Calculated properties

## YRb2CsI6 in R3, No. 146
rev-vdW-DF2 results
mean atomic volume: 52.2 Å^3/atom

## B33 TiNi in Cmcm, No. 63
MACE-MPA-0 (machine-learned potential) results
mean atomic volume: 13.8 Å^3/atom
measured: TiNi (P21/m): volume 13.64 Å³/atom (diffraction)

## Sn8Cu2PdIn in I4/mmm, No. 139
DFT-PBEsol results
mean atomic volume: 23.8 Å^3/atom

## PtPdW in Cmcm, No. 63
r²SCAN-L results
mean atomic volume: 15.3 Å^3/atom

## Al2Zn2MgSr in P-3m1, No. 164
DFT-PBEsol results
mean atomic volume: 20.9 Å^3/atom

## ordered Hf0.5Zr1.5Cu in P4mm, No. 99
PET-OMat-S (machine-learned potential) results
mean atomic volume: 19.2 Å^3/atom

## AuTi in P4/mmm, No. 123
DFT-PBEsol results
mean atomic volume: 16.2 Å^3/atom
measured: AuTi (Pm-3m): volume 17.23 Å³/atom (diffraction)

## M'-LuTaO4 in P2/c, +2.4% biaxial strain in the (100) plane
DFT (r2SCAN) results
mean atomic volume: 12.3 Å^3/atom
measured: unstrained LuTaO4 (P2/c): volume 11.92 Å³/atom (diffraction)

## MgCa2NSb in P4/mmm, No. 123
hybrid DFT (HSE06) results
mean atomic volume: 20.7 Å^3/atom

## Al2Ga2PAs3 in Fmm2, No. 42, (001) in-plane biaxial strain of +0.75%
OFR2 results
mean atomic volume: 22.1 Å^3/atom

## RuAl2 in I4/mmm
hybrid DFT (HSE06) results
mean atomic volume: 13.6 Å^3/atom

## GaFe2Ge in Fm-3m, No. 225
hybrid DFT (HSE06) results
mean atomic volume: 11.3 Å^3/atom

## NiCu5 in P2/m
DFT (r2SCAN) results
mean atomic volume: 11.2 Å^3/atom

## Pb6S5 in C2/m, No. 12
DFT-PBEsol results
mean atomic volume: 26.7 Å^3/atom

## Mn2Sr2OSe2F2 in I4/mmm, No. 139
hybrid DFT (HSE06) results
mean atomic volume: 18.2 Å^3/atom

## Ag2NaKSe2 in P-3m1, No. 164
DFT-PBEsol results
mean atomic volume: 24.0 Å^3/atom

## LiIrTe2 in P63/mmc
DFT-PBEsol results
mean atomic volume: 23.8 Å^3/atom

## AuV8 in I4/mmm, No. 139, (001) in-plane biaxial strain of +2%
DFT (r2SCAN) results
mean atomic volume: 13.9 Å^3/atom

## Ni7Mn in Fm-3m, No. 225, (001) in-plane biaxial strain of -0.75%
r²SCAN+rVV10 results
mean atomic volume: 10.6 Å^3/atom

## In7P2As3Sb2 in R3m, No. 160
GFN1-xTB (tight binding) results
mean atomic volume: 29.2 Å^3/atom

## Ga2InBP4 in Cm, No. 8
DFT (r2SCAN) results
mean atomic volume: 19.2 Å^3/atom

## Ga3RuMg3Ge2 in P-62m, No. 189
hybrid DFT (HSE06) results
mean atomic volume: 17.3 Å^3/atom

## CuPdIrTi in F-43m, No. 216
DFT-PBEsol results
mean atomic volume: 13.7 Å^3/atom

## beta-HfMo2O8 in C2/c, -1% biaxial strain in the (001) plane
hybrid DFT (HSE06) results
mean atomic volume: 12.8 Å^3/atom

## Si2C3 in C2/m, No. 12
DFT (r2SCAN) results
mean atomic volume: 10.0 Å^3/atom

## CuCs3F6 in P-1, No. 2, at a pressure of 4 GPa
HISS results
mean atomic volume: 18.7 Å^3/atom

## Mo3Nb2Ti in Cmmm, No. 65
hybrid DFT (HSE06) results
mean atomic volume: 16.1 Å^3/atom

## ordered Hf0.5Ti0.5Mo in P4/mmm, No. 123
WC results
mean atomic volume: 16.6 Å^3/atom

## GaCo3Sc2 in R-3m, No. 166
DFT (r2SCAN) results
mean atomic volume: 13.9 Å^3/atom

## CdLiNaO2 in P3m1, No. 156
vdW-DF-cx results
mean atomic volume: 12.8 Å^3/atom

## In4CdP4Se in R3m, No. 160
r²SCAN-L results
mean atomic volume: 26.5 Å^3/atom

## layered perovskite Ta2SrK2O7
r²SCAN+SOC results
mean atomic volume: 14.4 Å^3/atom
measured: volume 14.42 Å³/atom (diffraction)